Within r2SCAN meta-GGA, BaCu₂Al (space group R-3m, #166) (+1.5% uniaxial strain along [0001]) is found to have an average volume per atom of 23.2 Å³ per atom. CsRb₃I₈ (space group Cm, #8) was studied in DFT (PBEsol), where its average volume per atom equals 50.5 Å³ per atom. SrRu₂SiGe (space group I4mm, #107) was studied in PET-OMat-S (machine-learned potential), where its average volume per atom equals 19.1 Å³ per atom. RuWP₂ (space group P6₃/mmc, #194) was studied in HSE06 hybrid DFT, where its average volume per atom equals 14.1 Å³ per atom. In experiments on unstrained SiC (P3m1), the volume is 10.33 Å³/atom (diffraction). Within HSE06 hybrid DFT, 15R-carborundum (+1.6% uniaxial strain along [11-20]) is found to have an average volume per atom of 10.4 Å³ per atom. Ag₅Sn (space group C2, #5) (-1% biaxial strain in the (100) plane) was studied in PET-MAD-S 1.6 (machine-learned potential), where its average volume per atom equals 18.1 Å³ per atom. Ga7AlS8 (space group P3m1) (+0.5% uniaxial strain along [11-20]) was studied in rVV10, where its average volume per atom equals 22.4 Å³ per atom. Ti₃Ir₂AgGaAl₂ (space group Amm2, #38) was studied in SevenNet-l3i5 (machine-learned potential), where its average volume per atom equals 15.8 Å³ per atom. CaZrPt₂Sn (space group I-4m2, #119) was studied in HSE06 hybrid DFT, where its average volume per atom equals 22.0 Å³ per atom. Within DFT-LDA, Sr₂SiF₈ (space group C2/m, #12) (+2% uniaxial strain along [001]) is found to have an average volume per atom of 13.5 Å³ per atom. In the lab, AuCu3 (Pm-3m) shows a volume of 13.08 Å³/atom (diffraction). Within HSE06 hybrid DFT, AuCu₃ (space group I4/mmm, #139) is found to have an average volume per atom of 13.5 Å³ per atom. Within r2SCAN+SOC, AgSc₂Au (space group Fm-3m, #225) is found to have an average volume per atom of 19.5 Å³ per atom. Tl₂GeS (space group I-42d, #122) was studied in PET-MAD-S 1.6 (machine-learned potential), where its average volume per atom equals 30.1 Å³ per atom. ScNiPdIn (space group F-43m, #216) was studied in MACE-MPA-0 (machine-learned potential), where its average volume per atom equals 16.8 Å³ per atom. Within CHGNet 0.3.0 (machine-learned potential), Rb₂KAu₃As₂ (space group R-3m, #166) (at 2 GPa) is found to have an average volume per atom of 27.9 Å³ per atom. Na₂CdSiS₂Se₂ (space group Fmm2, #42) was studied in HSE06 hybrid DFT, where its average volume per atom equals 26.2 Å³ per atom. TiTaZrAl₅ (space group P4/mmm, #123) was studied in r2SCAN-L, where its average volume per atom equals 16.6 Å³ per atom. Within DFT-LDA, LaCo₂BGe (space group I4mm, #107) is found to have an average volume per atom of 14.5 Å³ per atom. Within r2SCAN meta-GGA, Ta₄AsP₃ (space group Cm, #8) is found to have an average volume per atom of 16.1 Å³ per atom. Ba₂IrCu (space group R3m, #160) (at 2 GPa) was studied in HSE03+SOC, where its average volume per atom equals 32.6 Å³ per atom. Within r2SCAN meta-GGA, IrCuSn₄ (space group P4/mmm, #123) is found to have an average volume per atom of 21.7 Å³ per atom. Within PET-OMat-S+D3(BJ) (machine-learned potential), ZrTe₂S₆ (space group C2/m, #12) (-3% biaxial strain in the (001) plane) is found to have an average volume per atom of 22.6 Å³ per atom. Within DFT (PBEsol), HfZrCo₄ (space group F-43m, #216) is found to have an average volume per atom of 13.0 Å³ per atom. When CdP2 (Pna21) is measured, the volume is 23.07 Å³/atom (diffraction). Within r2SCAN meta-GGA, CdP2 (space group Pna21) is found to have an average volume per atom of 23.3 Å³ per atom. Within BLYP, Ni2GaSb (space group P-6m2) is found to have an average volume per atom of 17.1 Å³ per atom. Within DFT (PBEsol), Ta₂PtCu₃ (space group R-3m, #166) is found to have an average volume per atom of 13.9 Å³ per atom. LaScPt2Zn (space group I-4m2) (+3% biaxial strain in the (001) plane) was studied in AM05, where its average volume per atom equals 20.8 Å³ per atom. zinc-blende magnesium selenide (space group F-43m, #216) was studied in DFT (PBEsol), where its average volume per atom equals 26.1 Å³ per atom. Ca2ZnNiRu (space group Cm) was studied in DFT (PBEsol), where its average volume per atom equals 19.1 Å³ per atom. Within PET-OMAD-S (machine-learned potential), TaNbW₂Mo₈ (space group P-1, #2) is found to have an average volume per atom of 15.7 Å³ per atom. In experiments on BiNbO4 (P-1), the volume is 13.55 Å³/atom (diffraction). bismuth orthoniobate (BiNbO₄) (space group Cmc2₁, #36) was studied in HSE06 hybrid DFT, where its average volume per atom equals 14.0 Å³ per atom. Ti₅Pd (space group Cmmm, #65) (+3% uniaxial strain along [100]) was studied in MEAM (force field), where its average volume per atom equals 16.8 Å³ per atom.